DFT results

## CdHfCl6 (R3)
HSE results
calculated lowest direct band-gap energy E_dir: 5.100 eV

## K2AgP (Cmcm)
GGA-PBEsol results
frequency of the highest optical mode at Γ in the computed cell: 301.8 cm⁻¹

## MgZn2As2P4 (P-42m)
r²SCAN results
formation enthalpy: 0.01 eV atom⁻¹

## La4N2Se3 (Pnnm)
MACE-MPA-0 (machine-learned potential) results
volume per atom: 26.4 Å^3/atom

## M'-yttrium orthotantalate (P2/c), (0 1 0)-oriented surface, 16.3 Å thin film
PW91 results
VBM depth below vacuum: 7.67 eV

## body-centered tetragonal indium metal, (1 0 0)-oriented surface, 6.7 Å thin film
LDA results
remark: doubtful
work function Φ: 4.30 eV
measured: In (I4/mmm): work function 4.12 eV

## zinc-blende SnGe, (1 1 0)-oriented surface, 11.0-Å-thick slab passivated with hydrogen
RPBE results
VBM depth below vacuum: 4.38 eV

## InBi (indium monobismuthide) (P6_3/mmc), (10-10)-oriented surface, 10.8 Å thin film
LDA results
DOS within ~0.2 eV of E_F: 0.623 states/eV per atom

## B2 WMo (Pm-3m), (1 1 0)-oriented surface, 4.5 Å thin film
GGA-PBE results
average nearest-neighbour interatomic distance: 2.583 angstrom
film thickness measured between the outermost atomic centers: 2.130 angstrom
closest atom–atom distance: 2.583 angstrom

## HgZnSSe (P3m1), (11-20)-oriented surface, 4.0 Å thin film
HSEsol results
CBM depth below vacuum: 3.53 eV

## SnSiC2 (P3m1), neutral vacancy on the carbon sublattice (next to 4 Si), cell size N_atoms = 32
GGA-PBEsol results
calculated energy separation between the highest filled and lowest empty states: 0.066 eV

## NaLuO2 (I4_1/amd), (0 0 1)-oriented surface, 5.0 Å thin film
vdW-DF-C09 results
CBM depth below vacuum: 1.34 eV

## HfZrO4, (010) film, about 10 Å thick (on the ordered crystal's own axes)
HSE06@PBE results
VBM depth below vacuum: 8.22 eV

## InAlN2 (P3m1), neutral nitrogen self-interstitial, (0001) biaxial strain ε = +1.5% (indexed on the ordered crystal's axes), 36 atoms per cell
GGA-PBE results
maximum displacement of a host atom from its unrelaxed position: 0.712 angstrom

## lautite (CuAsS) (Pnma), (0 0 1)-oriented surface, 8.1 Å thin film
GGA-PBEsol results
surface formation energy: 1.08 J/m2

## NiAl2 (P-3m1), (11-20)-oriented surface, 4.2 Å thin film
GGA-PBE results
work function Φ: 4.40 eV

## CrBr2Cl, nanosheet
GGA-PBEsol results
remark: doubtful: the cell and its end members may not have kept one structure
mixing energy relative to isostructural CrCl3 and CrBr3 sheets: 2.887 meV/atom

## zinc-blende SiGe, (1 1 0)-oriented surface, 13.7-Å-thick slab passivated with hydrogen
HSE06@PBE results
calculated E_g: 1.50 eV
measured: Si0.5Ge0.5 (alloy, amorphous): optical gap 1.45 eV (film, hydrogenated a-Si,Ge:H, about 50 at.% Ge, glow discharge, Tauc plot)

## Na2GeO3 (sodium metagermanate) (Cmc2_1), boron substituting for germanium, substituted fraction x = 1/6
GGA-PBEsol results
net magnetic moment of the simulation cell (spin only): 1 μ_B
highest spin moment of any atom: 0.320 μ_B

## wurtzite aluminium arsenide, (10-10)-oriented surface, 3.5 Å thin film
LAK results
VBM depth below vacuum: 5.87 eV
measured: AlAs (F-43m): ionisation energy 6 eV

## ZnCdSe2O6 (P2_1/c)
PBE+D3 results
remark: doubtful: it includes the strain energy of another functional's geometry
formation energy referenced to the Pnma phases of CdSeO3 and ZnSeO3: 2.012 meV/atom

## ZrSnS4 (P2/m)
PET-OMat-S+D3(BJ) (machine-learned potential) results
remark: without LO-TO splitting
highest phonon wavenumber at q = 0 (without LO–TO splitting): 332 cm⁻¹

## WMoTe4 (P-6m2), In substituting for W, 1 in 4
rev-vdW-DF2 results
substitutional energy: 2.11 eV

## TiW (Cmmm), Sc substituting for Ti, 1 in 16
GGA-PBEsol results
substitutional energy: 0.85 eV